Task: estimate the GGA-PBEsol result for TiS (P63/mmc).
Answer: theoretical electronic band gap 0.00 eV

Q: What does r²SCAN give for Ni3PdZr2HfSb4 (Pm) (cell parameters taken from HfZr2PdNi3As4)?
A: The theoretical electronic band gap is 0.00 eV.

Q: What does CAM-B3LYP give for CdSnZn2Te4 (I-4)?
A: The theoretical electronic band gap is 3.11 eV.

Q: What does HSE06+D3 give for Kr (P63/mmc) (at 0.5 GPa)?
A: The theoretical electronic band gap is 8.70 eV.
As measured, Kr (Fm-3m) at ambient pressure has an optical gap of 10.17 eV (n=1 exciton in vacuum-ultraviolet absorption).

Task: estimate the PBEsol+D3(BJ) result for NaSb3O4Br2 (Amm2).
Answer: theoretical electronic band gap 1.53 eV

Task: estimate the SCAN result for CuY2Ge6 (Amm2).
Answer: theoretical electronic band gap 0.00 eV

Task: estimate the HSE06@PBE result for Al2YLaO6 (Imm2) (under 3 GPa).
Answer: theoretical electronic band gap 5.99 eV

Q: What does DD-PBE0 give for PbS2O8 (C2/m)?
A: The theoretical electronic band gap is 3.20 eV.

Task: estimate the DFT-LDA result for AuPd3Ta4 (Pm) (under biaxial strain of -0.5% in the (100) plane).
Answer: theoretical electronic band gap 0.00 eV

Q: What does HISS give for PbLi2Dy (Fm-3m) (cell parameters taken from DyPd2Pb)?
A: The theoretical electronic band gap is 0.00 eV.

Q: What does HSE06@PBE give for ferruccite (sodium fluoborate) (-1.2% uniaxial strain parallel to [001])?
A: The theoretical electronic band gap is 10.39 eV.

Q: What does HSE06+SOC give for MnNaKH6 (P4/nmm)?
A: The theoretical electronic band gap is 3.98 eV.

Task: estimate the rMS-RPBEl result for AlRu3Ti4 (Pmmm).
Answer: theoretical electronic band gap 0.00 eV

Q: What does GW (G0W0@PBEsol) give for Ca2GeF8 (C2/m) (cell parameters taken from Sr2GeF8)?
A: The theoretical electronic band gap is 9.38 eV.

Task: estimate the GLLB-SC result for CTe2 (carbon ditelluride) (Pbcn).
Answer: theoretical electronic band gap 1.61 eV

Q: What does M06-HF give for Cu2BaSe2 (Pnma) (under biaxial strain of +3% in the (001) plane)?
A: The theoretical electronic band gap is 7.05 eV.
Measurements on unstrained Cu2BaSe2 (Pnma) find a band gap of 1.63 eV (diffuse reflectance).